compound & symmetry & theory & volume [Å³ per atom] & measured \\
\hline
cubic BP & - & r²SCAN+rVV10 & 11.6 & volume 11.68 Å³/atom (diffraction) \\
Ca6ZrO8 & Fm-3m & r²SCAN0 & 14.3 & - \\
Sc4Se4S & I4/m & DFT-r2SCAN & 21.6 & - \\
AgSbO₃ & F4̄3m, No. 216 & DFT-r2SCAN & 13.6 & AgSbO3 (Fd-3m): volume 13.44 Å³/atom (298 K, diffraction) \\
wurtzite ZnTe & P6₃mc, No. 186 & DFT-r2SCAN & 28.6 & volume 27.59 Å³/atom (diffraction) \\
Ga3AsTe2Se & Pmm2 & r²SCAN+rVV10 & 27.1 & - \\
W₆ThLa₃O₂₄ & P1̄, No. 2 & DFT-HSE06 & 15.0 & - \\
RbH₃N₄O₁₂ & P6₃, No. 173 & r²SCAN+rVV10 & 13.1 & - \\